Within DFT-HSE06, HfZr2SiC4 (P3m1) (at 2.5 GPa) is found to have a length of lattice vector a of 3.434 Å, a c-axis lattice parameter of 11.34 Å, a density of 6.263 g cm⁻³, a mean nearest-neighbor separation of 2.060 Å, a shortest bond length from Hf to its first coordination sphere of 2.119 Å and a longest center-to-vertex distance in the Hf coordination polyhedron of 2.188 Å. Within HSE06+D3, InSb3S2Te4 (Pm) (-1% biaxial strain in the (001) plane) is found to have a length of lattice vector a of 7.126 Å, a cell parameter along the b axis of 4.081 Å, a c-axis lattice parameter of 10.57 Å, a density of 5.831 g cm⁻³, a mean nearest-neighbor separation of 2.731 Å and a shortest bond length from In to its first coordination sphere of 2.524 Å. LiLa2TaO6 (P21/c) (under 3 GPa) was studied in DFT-HSE06, where its length of lattice vector a equals 5.576 Å, its cell parameter along the b axis equals 5.726 Å, its c-axis lattice parameter equals 9.635 Å, its density equals 7.404 g cm⁻³, its mean nearest-neighbor separation equals 2.070 Å and its shortest bond length from Ta to its first coordination sphere equals 1.972 Å. When LiLa2TaO6 (P21/c) is measured, a = 5.621, b = 5.776 Å (powder X-ray diffraction, on the paper's own axes). SbO2IF8 (P21/c) (at 8 GPa) was studied in r2SCAN+D3(BJ), where its length of lattice vector a equals 5.067 Å, its cell parameter along the b axis equals 9.222 Å, its c-axis lattice parameter equals 11.56 Å, its density equals 5.392 g cm⁻³, its mean nearest-neighbor separation equals 1.829 Å and its shortest bond length from F to its first coordination sphere equals 1.813 Å. When SbO2IF8 (P21/c) is measured, a = 5.72, b = 9.96, c = 12.56 Å (single crystal, single-crystal X-ray diffraction, on the paper's own axes). Nb5Te4 (I4/m) (+0.5% biaxial strain parallel to (001)) was studied in DFT-r2SCAN, where its length of lattice vector a equals 10.42 Å, its c-axis lattice parameter equals 3.688 Å, its density equals 8.081 g cm⁻³, its mean nearest-neighbor separation equals 2.812 Å, its shortest bond length from Nb to its first coordination sphere equals 2.794 Å and its longest center-to-vertex distance in the Nb coordination polyhedron equals 3.030 Å. In experiments on unstrained Nb5Te4 (I4/m), a = 10.231, c = 3.719 Å (diffraction). Within DFT-HSE06, BaMoS4 (I41/a) (+2.4% biaxial strain parallel to (001)) is found to have a length of lattice vector a of 6.611 Å, a c-axis lattice parameter of 16.07 Å, a density of 3.420 g cm⁻³, a mean nearest-neighbor separation of 2.365 Å, a shortest bond length from S to its first coordination sphere of 2.177 Å and a longest center-to-vertex distance in the S coordination polyhedron of 2.177 Å. Within DFT-r2SCAN, MoRu5 (Cmmm) is found to have a length of lattice vector a of 3.811 Å, a cell parameter along the b axis of 11.51 Å, a c-axis lattice parameter of 3.810 Å, a density of 11.95 g cm⁻³, a mean nearest-neighbor separation of 2.676 Å and a shortest bond length from Ru to its first coordination sphere of 2.663 Å. Within DFT-r2SCAN, La2Cu2Au3 (C2/m) (under 3 GPa) is found to have a length of lattice vector a of 10.07 Å, a cell parameter along the b axis of 4.147 Å, a c-axis lattice parameter of 7.267 Å, a density of 11.66 g cm⁻³, a mean nearest-neighbor separation of 2.768 Å and a shortest bond length from Cu to its first coordination sphere of 2.698 Å. MoTe2 (P21/m) (at 1 GPa) was studied in r2SCAN+D3(BJ), where its length of lattice vector a equals 6.320 Å, its cell parameter along the b axis equals 3.492 Å, its c-axis lattice parameter equals 13.59 Å, its density equals 7.791 g cm⁻³, its mean nearest-neighbor separation equals 2.727 Å and its shortest bond length from Te to its first coordination sphere equals 2.693 Å. When MoTe2 (1T' monoclinic, P21/m) is measured, a = 6.328, b = 3.475, c = 13.861 Å (single crystal, synchrotron XRD, on the paper's own axes). When MoTe2 (β, monoclinic, P21/m) at ambient pressure is measured, the density is 7.67 g/cm³. NpPt (Cmcm) was studied in DFT-PBEsol, where its length of lattice vector a equals 3.911 Å, its cell parameter along the b axis equals 10.29 Å, its c-axis lattice parameter equals 4.233 Å, its density equals 16.85 g cm⁻³, its mean nearest-neighbor separation equals 2.784 Å and its shortest bond length from Pt to its first coordination sphere equals 2.784 Å. Within DFT-PBEsol, Cu3TaS3Te (R3m) is found to have a length of lattice vector a of 7.985 Å, a c-axis lattice parameter of 9.231 Å, a density of 5.818 g cm⁻³ and a mean nearest-neighbor separation of 2.346 Å. Within DFT-r2SCAN, Sr2AgAl (P21/m) is found to have a length of lattice vector a of 6.157 Å, a cell parameter along the b axis of 4.749 Å, a c-axis lattice parameter of 9.278 Å, a density of 3.909 g cm⁻³, a mean nearest-neighbor separation of 2.957 Å and a lattice parameter β (conventional cell) of 103.8 °.